{"compound": "Na1 P1 Se2", "space_group": "R-3m, No. 166", "method": "PET-OMat-S (machine-learned potential)", "wavenumber of the lowest-lying optical phonon at the Brillouin zone centre (negative if imaginary) [cm-1]": -60.63}
{"compound": "Co1 Ga1 Ti2", "space_group": "F-43m, No. 216", "method": "DFT (LDA)", "ΔE_f [eV per atom]": -0.32}
{"compound": "Cd3 Se4 Sn1", "space_group": "I-42m, No. 121", "system": "ε_[100] = +2%, uniaxial", "method": "DFT-HSE06", "wavenumber of the lowest-lying optical phonon at the Brillouin zone centre (negative if imaginary) [cm-1]": 38.89}
{"compound": "At1 O6 Rb1 Sr2", "space_group": "R-3, No. 148", "method": "HISS+SOC", "electron band mass [mₑ]": 0.69}
{"compound": "La2 Mg1 O6 Si1", "space_group": "R-3, No. 148", "method": "DFT-PBEsol", "electron band mass [mₑ]": 0.96}
{"compound": "Al3 Pb1 Ta2", "space_group": "Fmmm, No. 69", "method": "rVV10", "ΔE_f [eV per atom]": 0.20}
{"compound": "cubic AlN", "space_group": "F-43m, No. 216", "system": "ε_[110] = -1%, uniaxial", "method": "DFT-r2SCAN", "static ε_r": 8.0, "experimental value": "AlN (F-43m): static permittivity 8.07 (film, from the ellipsometric dielectric function)"}
{"compound": "Cd3 Zr2", "space_group": "P4/nmm, No. 129", "method": "DFT-r2SCAN", "remark": "doubtful", "density of states within about 0.2 eV of the Fermi energy [states/eV per atom]": 0.663}